formula	symmetry	case	functional	remark	result	measured
tetragonal Nb5Ge3	-	-	DFT-r2SCAN	-	E_f -0.54 eV/atom	-
trigonal Mg2GaB(0001) slab	P-3m1, No. 164	-	DFT-r2SCAN	-	E_surf 0.65 J/m^2	-
tetragonal FeCoB	P4/mbm, No. 127	-	DFT-r2SCAN	-	E_f -0.21 eV/atom	-
cubic Zn3Sn5Ge2P6	I-43m, No. 217	-	DFT-HSE06	-	calculated band gap 0.99 eV	-
Ba6AgS5	P-3m1	(01-12) surface	DFT-PBEsol	-	work function Φ 2.28 eV	-
corundum-type Mg4Ta2O9(0001) slab	-	-	DD-RSH-CAM, as a correction to r²SCAN	about 1.7 eV more on a face of like energy	DD-RSH-CAM ionization potential 7.63 eV; electron affinity (EA) from the DD-RSH-CAM hybrid functional -0.04 eV	-
monoclinic Ti2BC	P2_1/m, No. 11	-	DFT-r2SCAN	-	net magnetization 0.00 μB/atom	-
rhombohedral LaUS2	R-3m, No. 166	-	DFT-r2SCAN	-	volume per atom 23.9 Å^3/atom	-
monoclinic La4FeIr5	C2/m, No. 12	-	DFT-r2SCAN	-	bulk modulus B 119 GPa	-
monoclinic In2Si2O7	C2/m, No. 12	H interstitial (H_{i})	the study of a defect (r²SCAN, against HSE06's band edges, with one trapped carrier's self-interaction removed)	-	defect formation energy (DFE) with EF at the center of the band gap, under defect-favoring growth conditions 0.18 eV	-
AlCrTa2O8	Imm2	-	DFT-HSE06	-	calculated minimum direct band gap 4.23 eV; mass density 7.46 g cm⁻³; energy above the lowest-energy combination of other phases 28 meV atom⁻¹	-
BaSr4O5	I4/m	-	r²SCAN+rVV10	-	E_f -2.98 eV/atom	-
monoclinic Sc3Hf4N8	C2/m, No. 12	-	DFT-r2SCAN	-	modulus of rigidity 168 GPa; elastic modulus 403 GPa	-
SrLaCuTiO6	Pmma	-	r²SCAN+U	the crystal is unstable	ΔE for O2 release 1.14 eV per molecule	-
trigonal Pt2In3	P-3m1, No. 164	-	the RPA on formation and cohesion (on r²SCAN's orbitals)	from fcc In	ACFDT-RPA formation energy -0.57 eV/atom	-
hexagonal Ta4BeB7	P6_3/mmc, No. 194	-	DFT-r2SCAN	-	net magnetization 0.00 μB/atom	-
monoclinic LiMgCdGaO4	Pc, No. 7	-	DFT-r2SCAN	-	mass density 4.66 g cm⁻³; energy above the lowest-energy combination of other phases 53 meV atom⁻¹; cohesion energy 4.42 eV/atom	-
Ba3PO2N2H	C2/c	carriers: holes	DFT-HSE06	-	smallest principal hole effective mass (HSE06) 1.29 mₑ; maximum effective mass of holes over all directions with the HSE06 hybrid functional 7.06 mₑ; assured hole density-of-states effective mass (HSE06) 4.06 mₑ; valence band complexity factor Nv*K* from HSE06 2.6; assured Nv*K* for holes (HSE06) 2.4; smallest HSE06 direct gap between the top two valence bands near the band edge 0.00 eV	-
cubic Ti2FeNi	Fm-3m, No. 225	-	DFT-r2SCAN	-	E_f -0.27 eV/atom	Ti2FeNi (alloy, Pm-3m): formation enthalpy -136.8 kJ/mol (300 K, solution calorimetry in liquid Al)
MgAgAs-type LuPtSb	-	-	DFT-r2SCAN	-	net magnetization 0.00 μB/atom	-
monoclinic Sr2BiI	C2/c, No. 15	-	DFT-HSE06	-	calculated band gap 1.51 eV	-
tetragonal ZrCuSiAs	P4/nmm, No. 129	-	DFT-r2SCAN	-	volume per atom 16.1 Å^3/atom	-
rhombohedral Hf2Be17	R-3m, No. 166	-	DFT-r2SCAN	-	E_f -0.24 eV/atom	-
monoclinic Tl6W2TeO18	P2_1, No. 4	-	r²SCAN+rVV10	-	mass density 9.38 g cm⁻³; energy above the lowest-energy combination of other phases 38 meV atom⁻¹; cohesion energy 4.46 eV/atom	-